Calculated properties

At the mBEEF level, Rb5LiSOTe (P4mm) shows a mean electron mass of 0.45 electron masses.
According to DFT-HSE06, ordered In0.5Al0.5Sb (P3m1) ((0001) biaxial strain, ε_∥ = -2.25%, ε_⊥ = 0) has a computed smallest direct gap of 1.239 eV.
At the r2SCAN+rVV10 level, HfZrCoNi (Amm2) shows a density of states within about 0.2 eV of the Fermi level of 0.781 states/eV per atom and a mean Fermi velocity of 2.980 10⁵ m/s.
According to PET-OMat-S (machine-learned potential), Ca2SF2 (P-3m1) (strained +4.5% in shear between [0001] and [1-100]) has a lowest optical phonon at the zone centre (negative if imaginary) of 137.9 cm⁻¹.
At the DFT-PBEsol level, Mg5HgO6 (P-6m2) shows an elastic constant C44 of 54.67 GPa and a Poisson's ratio (Hill average) of 0.408.
At the OFR2 level, Au3In4 (Cmmm) shows a density of states within about 0.2 eV of the Fermi level of 0.363 states/eV per atom.
According to DFT-PBEsol, V3TaRu2 (P4/mmm) has a density of states within about 0.2 eV of the Fermi level of 1.151 states/eV per atom, a shear modulus (Hill average) of 79.14 GPa, a Young's modulus (Hill average) of 214.6 GPa, an elastic constant C11 of 343.3 GPa, an elastic constant C12 of 227.6 GPa and an elastic constant C13 of 180.4 GPa.
According to DFT-r2SCAN, Mo2Ge (P4/nmm) (with the lattice vectors of Ti2Ge) has a lowest optical phonon at the zone centre (negative if imaginary) of 100.1 cm⁻¹.
At the DFT-PBEsol level, Al4AsN3 (P3m1) shows a density of states within about 0.2 eV of the Fermi level of 0.168 states/eV per atom.
At the HISS level, Na2HgSiS4 (I-42m) (under uniaxial strain of -1.5% in the [110] direction) shows a volume of 23.9 Å³ per atom.
Experiment gives unstrained CoFe (Pm-3m) a saturation moment per atom of 2.5 μB (0 K). At the HISS level, B2 CoFe ((110) in-plane biaxial strain of +2.4%) shows a net moment of 2.50 μB per atom.
According to r2SCAN+SOC, HfV5 (P-3m1) has a density of states within about 0.2 eV of the Fermi level of 1.508 states/eV per atom.
According to DFT-HSE06, Ba2IrO4 (I4/mmm) (strained +2.4% in shear between [100] and [001]) (remark: without LO-TO splitting) has a top optical phonon of 585 cm⁻¹.
At the DFT-PBEsol level, SrSbAsO6 (P312) shows a lowest optical phonon at the zone centre (negative if imaginary) of 125.1 cm⁻¹, a mean electronic relative permittivity of 3.555, a mean lattice thermal conductivity at 300 K of 8.228 W/(m K), a lattice thermal conductivity across the c axis at 300 K of 10.03 W/(m K), a lattice thermal conductivity along the c axis at 300 K of 4.623 W/(m K) and a mean lattice thermal conductivity at 300 K with a single isotope of each element of 8.263 W/(m K).
At the DFT-HSE06 level, Zr3Sc2Zn (P4/mmm) shows a volume of 22.2 Å³ per atom.
At the DFT-PBEsol level, Ag2CdGeS2Te2 (C2) shows a bulk modulus of 50 GPa.
According to DFT-PBEsol, Sc2TiC2 (C2/c) (remark: doubtful) has a resistivity at 300 K of 60.4 μΩ cm.
According to DFT (LDA), W2Si (P-3m1) has an energy of formation of 0.14 eV per atom.
At the DFT-r2SCAN level, CsRbK2Au2P2 (Pm) shows a hole mass (harmonic mean over directions) of 1.896 m_e, a highest zone-centre vibration of the computed cell of 308.7 cm⁻¹ and an energy of mixing from RbKAuP and CsKAuP in the P21/m structure of 4.052 meV/atom.
According to DFT-PBEsol, Ca4Bi6O13 (Amm2) has an energy of formation of -1.89 eV per atom.
When MnSn2 (I4/mcm) is measured, the ordered moment is 2.33 μB (for Mn). At the DFT-HSE06 level, MnSn2 (Pnnm) (remark: not the ground state; doubtful: it relaxed to a cell whose proportions differ from the given one's by over 8%) shows a density of states within about 0.2 eV of the Fermi level of 0.309 states/eV per atom, a spin polarisation near the Fermi level of -9.23 % and a largest spin moment on one atom of 4.248 μB.
At the r2SCAN+SOC level, CdGa4P4Se (R3m) (+1% uniaxial strain along [0001]) shows a volume of 21.8 Å³ per atom.
According to vdW-DF-cx, YScCu2Ga2 (P-3m1) (at 9 GPa) has a density of states within about 0.2 eV of the Fermi level of 0.520 states/eV per atom.
At the WC level, MgZnGeS4 (I-4) shows an energy of formation of -0.86 eV per atom.
At the AM05 level, TaNiSi (F-43m) (pressure: 5 GPa) shows a volume of 14.3 Å³ per atom.
Experimentally, PdSn2 (tetragonal, I41/acd) has a Debye temperature of 172.2 K (calorimetric, low-temperature heat capacity). At the BEEF-vdW level, PdSn2 (Pnnm) shows an elastic Debye temperature of 185.8 K.
According to OFR2, TaCu (P4/mmm) has a volume of 14.6 Å³ per atom.
At the DFT-HSE06 level, RbCa4P2As (P4/mmm) shows a density of 2.287 g/cm³, a mean distance to the nearest neighbour of 3.019 Å, a lattice constant a of 5.008 Å, a lattice constant c of 11.08 Å and a mean distance from the Ca site to its 4 nearest neighbours of 2.941 Å.
At the DFT-r2SCAN level, YAgCuIn (Imm2) shows a density of states within about 0.4 eV of the Fermi level of 0.341 states/eV per atom.
According to DFT-r2SCAN, NaLaHfSnO6 (R3) has an energy of formation of -2.93 eV per atom.
At the evGW0@r2SCAN level, CsRbGeBr4 (I4mm) ((110) in-plane biaxial strain of +1%) shows a computed band gap of 2.46 eV.
Experiment gives unstrained SnS2 (P-3m1) a highest zone-centre phonon of 339 cm⁻¹ (single crystal, room-temperature far-infrared reflectivity). According to rVV10, 4H-SnS2 (strained +5.4% in shear between [0001] and [1-100]) (remark: without LO-TO splitting) has a top optical phonon of 330 cm⁻¹.